First-principles data

- C3S8 (P-1), at 1.5 GPa: r²SCAN+D3(BJ) lattice constant a 4.151 Å, lattice constant b 8.981 Å, lattice constant c 11.44 Å, density 2.351 g/cm³, mean distance to the nearest neighbour 1.742 Å, shortest distance from C to its first shell of neighbours 1.364 Å [experiment: C3S8 (P-1): a = 4.42, b = 9.136, c = 11.762 Å (X-ray diffraction, on the paper's own axes)]
- IrSn2 (Fm-3m), -0.75% biaxial strain in the (110) plane: r2SCAN density of states within about 0.2 eV of the Fermi level 0.398 states/eV per atom, mean Fermi velocity 8.054 10⁵ m/s, energy relative to the unstrained cell 0.881 meV/atom, mean in-plane stress, positive in tension -1.032 GPa
- Fe7Ni (P2/m): EAM (force field) bulk modulus 165 GPa
- AsNS2F6 (C2/m), at 2 GPa: vdW-DF3-opt1 theoretical smallest direct gap 2.183 eV
- YCo2NiGa4 (R-3m), -1.5% strain applied along the [0001] axis: LDA density of states within about 0.2 eV of the Fermi level 0.581 states/eV per atom
- β-zinc pyrovanadate (C2/m): DD-RSH-CAM theoretical smallest direct gap 5.628 eV
- Na2TiF6 (sodium hexafluorotitanate) (P-31m), in the Ag2TiF6 lattice: PBEsol theoretical smallest direct gap 4.890 eV
- KNiSbBr2Cl4 (C2): HSE06 theoretical band gap 3.10 eV
- Pt2In (P6_3/mmc): r2SCAN volume 16.9 Å³/atom
- 2H-CuAlO2 (P63/mmc), +1.6% uniaxial strain along [11-20]: PBEsol volume 10.1 Å³/atom [experiment: unstrained CuAlO2 (P63/mmc): volume 9.99 Å³/atom (diffraction)]
- WAl8 (I4/mmm), +1% (001) biaxial strain: MN12-L theoretical band gap 0.00 eV
- RuAl3 (P6_3/mmc), -1% (11-20) biaxial strain: PBEsol density of states within about 0.2 eV of the Fermi level 0.268 states/eV per atom, energy relative to the unstrained cell 2.844 meV/atom, mean in-plane stress, positive in tension -2.971 GPa
- Ba2GaNbO6 (Fm-3m): mTASK (remark: doubtful) electron effective mass 1.79 m_e
- Pd2Ga3 (P6_3/mmc), in the Pd2Sn3 lattice: HSE06 (remark: doubtful) density of states within about 0.2 eV of the Fermi level 0.415 states/eV per atom
- Zr2PdSi2 (Immm): PBEsol volume 16.7 Å³/atom
- Ni7Cu2 (P-62m): SCAN+rVV10 density of states within about 0.2 eV of the Fermi level 0.794 states/eV per atom, spin polarisation near the Fermi level -64.61 %, largest spin moment on one atom 0.742 μB